When W3MoSe8 (Imm2, no. 44) (biaxially strained by -1% in the (001) plane) is calculated with PBE+D3(BJ), the lattice parameter a is 3.248 angstrom, the b lattice parameter is 25.28 angstrom, the unit-cell edge length c is 5.697 angstrom, the mass density is 9.081 g cm⁻³, the mean nearest-neighbour distance is 2.528 angstrom and the minimum distance from W to its nearest neighbors is 2.528 angstrom.

When KTlAl2F8 (Cmmm) (-1% biaxial strain in the (001) plane) is calculated with PBEsol, the lattice parameter a is 7.106 angstrom, the b lattice parameter is 7.107 angstrom, the unit-cell edge length c is 6.288 angstrom, the mass density is 4.700 g cm⁻³, the mean nearest-neighbour distance is 1.976 angstrom and the minimum distance from K to its nearest neighbors is 2.856 angstrom.

When Sr3PtCrO6 (C2/c) is calculated with PBE+U, the lattice parameter a is 9.503 angstrom, the b lattice parameter is 9.804 angstrom, the unit-cell edge length c is 6.810 angstrom and the interaxial angle β in the conventional cell is 91.70 °.

We ran r²SCAN on Cs2PbClF6 (Fm-3m) and found that its lattice parameter a is 9.678 angstrom, its mass density is 4.561 g cm⁻³ and its mean nearest-neighbour distance is 2.419 angstrom.

We ran r2SCAN+rVV10 on W2Mo2Te5SSe2 (Cm, no. 8) (biaxially strained by -2.4% in the (100) plane) and found that its lattice parameter a is 28.58 angstrom, its b lattice parameter is 3.349 angstrom, its unit-cell edge length c is 5.794 angstrom, its mass density is 8.481 g cm⁻³, its mean nearest-neighbour distance is 2.567 angstrom and its minimum distance from Te to its nearest neighbors is 2.696 angstrom.

We ran PBE on ScIn2AlO6 (P-6m2, no. 187) and found that its lattice parameter a is 3.392 angstrom, its unit-cell edge length c is 12.28 angstrom, its mass density is 5.396 g cm⁻³ and its mean nearest-neighbour distance is 2.021 angstrom.

When SnGeSb4Te8 (Cm, no. 8) (biaxially strained by +2.4% in the (001) plane) is calculated with PBEsol, the lattice parameter a is 13.93 angstrom, the b lattice parameter is 6.177 angstrom, the unit-cell edge length c is 12.15 angstrom, the mass density is 6.061 g cm⁻³, the mean nearest-neighbour distance is 2.882 angstrom and the minimum distance from Sn to its nearest neighbors is 2.890 angstrom.

When GdRu12C6 (R-3m) is calculated with PBE+U, the lattice parameter a is 9.935 angstrom and the unit-cell edge length c is 8.155 angstrom.

When PbZrO3 (Amm2) is measured, a = 4.134, b = 5.89, c = 5.897 Å (diffraction, on the paper's own axes). When unstrained PbZrO3 (Pbam) is measured, the density is 8.3 g/cm³. When PbZrO3 (Amm2, no. 38) (biaxially strained by +1.5% in the (100) plane) is calculated with PBEsol, the lattice parameter a is 4.071 angstrom, the b lattice parameter is 5.949 angstrom, the unit-cell edge length c is 6.087 angstrom, the mass density is 7.804 g cm⁻³, the mean nearest-neighbour distance is 2.092 angstrom and the minimum distance from Pb to its nearest neighbors is 2.336 angstrom.

When Hf5ZrN6 (P2/m, no. 10) (+0.5% [010] uniaxial strain) is calculated with r²SCAN, the lattice parameter a is 5.545 angstrom, the b lattice parameter is 3.210 angstrom, the unit-cell edge length c is 7.827 angstrom, the mass density is 12.73 g cm⁻³, the mean nearest-neighbour distance is 2.243 angstrom and the minimum distance from N to its nearest neighbors is 2.221 angstrom.

When GaAlNSb (P3m1, no. 156) is calculated with rVV10, the lattice parameter a is 3.208 angstrom, the unit-cell edge length c is 8.900 angstrom, the mass density is 4.867 g cm⁻³ and the mean nearest-neighbour distance is 2.135 angstrom.

We ran r²SCAN on AuCu5Sn6 (P-3m1, no. 164) (+0.75% [0001] uniaxial strain) and found that its lattice parameter a is 4.170 angstrom, its unit-cell edge length c is 15.46 angstrom, its mass density is 8.751 g cm⁻³, its mean nearest-neighbour distance is 2.626 angstrom, its minimum distance from Au to its nearest neighbors is 2.711 angstrom and its first-shell Au bond distance (max.) is 2.828 angstrom.